Calculated properties

Task: estimate the r2SCAN result for Sn_Sb in VSbO5 in C2/c, No. 15 (1 out of 4).
Answer: calculated width of the largest electronic gap close to EF 2.374 eV and calculated energy of the lowest unoccupied state relative to the highest occupied state 0.030 eV

As measured, undoped MoBaO4 (scheelite, I41/a) has an optical gap of 4.5 eV (powder, ball-milled 5 h at 500 rpm, crystallite size 24 nm, UV-Vis absorption).
Q: What does DD-r2SCANH give for Sn_Mo in tetragonal MoBaO4 (1 out of 8) (remark: doubtful: the run may have ended in a false, metastable or unconverged electronic or spin state)?
A: The calculated width of the largest electronic gap close to EF is 3.789 eV and the calculated energy of the lowest unoccupied state relative to the highest occupied state is 0.000 eV.

Task: estimate the optB88-vdW result for AgSc5S8 in I-4m2, No. 119.
Answer: calculated width of the largest electronic gap close to EF 1.429 eV and calculated energy of the lowest unoccupied state relative to the highest occupied state 1.429 eV

Q: What does HSE06 give for Se_O in Ba4O3 in P-43m, No. 215 (1 out of 12)?
A: The calculated width of the largest electronic gap close to EF is 1.679 eV and the calculated energy of the lowest unoccupied state relative to the highest occupied state is 0.414 eV.

Q: What does HSE06 give for Co_Cu (site 2 of 2) in SnNiCu2O4 in P2/m, No. 10 (6.25% Co substitution)?
A: The calculated width of the largest electronic gap close to EF is 1.212 eV, the calculated energy of the lowest unoccupied state relative to the highest occupied state is 1.212 eV, the cell spin magnetic moment is 18 μB and the largest atomic spin magnetic moment is 2.010 μB.

Q: What does SCAN+rVV10 give for Br_Te (next to 3 K, 1 Sc and 2 Y) in ScYK2Te4 in P2/m, No. 10 (1 out of 16)?
A: The calculated width of the largest electronic gap close to EF is 1.472 eV and the calculated energy of the lowest unoccupied state relative to the highest occupied state is 0.000 eV.

In experiments on Ga3In2N5 (alloy, P63mc), the band gap is 2.05 eV (film, optical transmission).
Task: estimate the HSE06 result for Pb_Ga (site 2 of 2) in Ga3In2N5 in Imm2, No. 44 (1 out of 9).
Answer: calculated width of the largest electronic gap close to EF 0.958 eV and calculated energy of the lowest unoccupied state relative to the highest occupied state 0.000 eV

Q: What does r2SCAN give for ZnCdMgO3 in P6_3mc, No. 186?
A: The calculated width of the largest electronic gap close to EF is 1.043 eV and the calculated energy of the lowest unoccupied state relative to the highest occupied state is 1.043 eV.